DFT results

Al2NP [P3m1], +2% biaxial strain in the (0001) plane, other dimensions held; PET-MAD-S 1.6 (machine-learned potential) (remark: without LO-TO splitting); highest phonon wavenumber at q = 0 (without LO–TO splitting): 647 cm⁻¹
Ba2ZrSnS6 (barium zirconium tin sulfide) [P4/mmm]; MACE-MPA-0 (machine-learned potential); B_0: 56 GPa
Co1 Ge1 Ni1 Si1 [P4mm]; rSCAN (remark: doubtful); DOS near E_F (about ±0.2 eV): 0.463 states/eV per atom
Co-Fe compound CoFe [Pmm2], biaxial ε_∥ = -1%, (001) plane; MACE-MPA-0 (machine-learned potential); elastic strain energy: 2.906 meV/atom; average of the two in-plane principal stresses (tension taken as positive): -4.091 GPa
Re2 S1 Se1 Te2 [P3m1]; vdW-DF; DOS near E_F (about ±0.2 eV): 0.880 states/eV per atom
Pt2Si (platinum silicide) [P63/mmc], same cell size and shape as Ni2Si; DFT (PBEsol); mean nearest-neighbor separation: 2.308 Å; mean first-shell distance at the Pt site: 2.497 Å
O2 Si1 [P3121]; DFT-LDA; volume: 12.3 Å^3/atom [observed: volume 13.03 Å³/atom (diffraction)]
C5 Ge3 Si8 [Cm], +2.4% uniaxial strain parallel to [001]; LAK; DOS near E_F (about ±0.4 eV): 0.097 states/eV per atom
ScGe2InTe5 [P3m1], at 1 GPa; rev-vdW-DF2; lattice parameter a: 4.103 Å; lattice parameter c: 17.51 Å; mass density: 6.134 g cm⁻³; mean nearest-neighbor separation: 2.861 Å; shortest Ge–neighbor distance in the first coordination shell: 2.799 Å; maximum first-shell Ge–neighbour separation r_max: 2.804 Å
Mg-Li compound Mg7Li [P-6m2], biaxial ε_∥ = -1.5%, (0001) plane; DFT (PBEsol); DOS near E_F (about ±0.2 eV): 0.389 states/eV per atom; elastic strain energy: 3.134 meV/atom; average of the two in-plane principal stresses (tension taken as positive): -1.282 GPa
N2 Si1 Zn1 [R3m]; PET-OMat-S+D3(BJ) (machine-learned potential) (remark: without LO-TO splitting); highest phonon wavenumber at q = 0 (without LO–TO splitting): 1012 cm⁻¹
Ag2AuCl3 (silver gold chloride) [P-3m1]; DFT (r2SCAN) (remark: doubtful: it includes the strain energy of another functional's geometry); formation energy: -0.38 eV/atom